Calculated properties

DFT-HSE06 run on PbHg3TeSe3 in Cm finished: calculated VBM–CBM gap = 1.10 eV
TPSSh run on C22H17N in C2 finished: calculated VBM–CBM gap = 3.56 eV
DFT-r2SCAN run on VAu5As in P4/mmm, on the lattice of VPd5As finished: calculated VBM–CBM gap = 0.00 eV
OFR2 run on Ti6C5S in C2/m, at 3 GPa finished: calculated VBM–CBM gap = 0.00 eV
LAK run on InAlB2As4 in I-42m finished: calculated VBM–CBM gap = 0.75 eV
TASK run on HfNbPtS6 in P3m1, -4.5% biaxial strain in the (0001) plane finished: calculated VBM–CBM gap = 0.00 eV
M06-HF run on cubic Sr2WCdO6 finished: calculated VBM–CBM gap = 11.01 eV
HSE12s run on Ga5AlN3As3 in P3m1 finished: calculated VBM–CBM gap = 0.00 eV
HSE06+D3(BJ) run on Hf2Zr2S5Te3 in Pm finished: calculated VBM–CBM gap = 0.00 eV
PBE0 run on Sr6Ca6SnSi5 in P-6, -1.5% biaxial strain in the (0001) plane finished: calculated VBM–CBM gap = 1.07 eV
DFT-HSE06 run on AuCuIn2 in P-6m2 finished: calculated VBM–CBM gap = 0.00 eV
DFT-HSE06 run on CaMgO4 in P-1, P-1 order with 58% unlike pairs finished: calculated VBM–CBM gap = 5.67 eV
DFT-r2SCAN run on Zn4SiGe3O12 in Cm, +3% biaxial strain in the (010) plane, other dimensions held finished: calculated VBM–CBM gap = 3.25 eV
DFT-HSE06 run on AlPO4 in Cmcm finished: calculated VBM–CBM gap = 7.29 eV; vs expt.: AlPO4 (phase not stated): optical gap = 8.1 eV
revM11 run on BS in P-3m1 finished: calculated VBM–CBM gap = 7.96 eV; vs expt.: BS (rhombohedral (r-BS), R-3m): optical gap = 3.1 eV (powder, absorption onset at 400 nm, p-type, UV-vis absorption)
HISS run on BaNi2Ge in P63/mmc finished: calculated VBM–CBM gap = 0.00 eV
vdW-DF-C09 run on PtCu2Al3 in P-3m1 finished: calculated VBM–CBM gap = 0.00 eV
DFT-PBEsol run on Ag2HfSeO6 in Fm-3m, on the lattice of Ag2HfTeO6 finished: calculated VBM–CBM gap = 0.45 eV
DFT-PBEsol run on MnPt5Ga4 in P4/mmm finished: calculated VBM–CBM gap = 0.00 eV
DFT-r2SCAN run on Ba4RhP in C2/m finished: calculated VBM–CBM gap = 0.00 eV
DFT-HSE06 run on BaSrIn2Al2Te8 in P422 finished: calculated VBM–CBM gap = 1.59 eV
DFT-HSE06 run on Zr2B3 in Cmcm, +2% uniaxial strain along [001], other dimensions held finished: calculated VBM–CBM gap = 0.00 eV
GW (G0W0 from PBE) run on Si in C2/m, +3.6% biaxial strain in the (010) plane finished: calculated VBM–CBM gap = 1.16 eV; vs expt.: unstrained Si (diamond cubic, Fd-3m): band gap = 1.1 eV
HSE06+D3(BJ) run on In2Se3S2 in Cm finished: calculated VBM–CBM gap = 1.40 eV
DFT-r2SCAN run on Ir2Rh4Al3Cd3 in Pmmm, on the lattice of Ir2Rh4Al3Ga3 finished: calculated VBM–CBM gap = 0.00 eV
DFT (LDA) run on Ca4HfPtO8 in P2/m, -1.5% biaxial strain in the (010) plane finished: calculated VBM–CBM gap = 1.08 eV
HSE06+D3 run on C2H6N10O2 in P-1, at 4.5 GPa finished: calculated VBM–CBM gap = 4.30 eV
DFT-HSE06 run on MnHgI2 in C2/m finished: calculated VBM–CBM gap = 3.03 eV
DFT-PBEsol run on Pd4AuCuSn4 in Pm finished: calculated VBM–CBM gap = 0.00 eV
r²SCANh run on Ag15P4S16Cl3 in I-43d, +1.5% biaxial strain in the (110) plane finished: calculated VBM–CBM gap = 2.35 eV
M06 run on Ag2CaSiSSe3 in Cm finished: calculated VBM–CBM gap = 2.97 eV
DFT-r2SCAN run on Fe3CoPt2Ni2 in Pmmm, +1.5% uniaxial strain along [100] finished: calculated VBM–CBM gap = 0.00 eV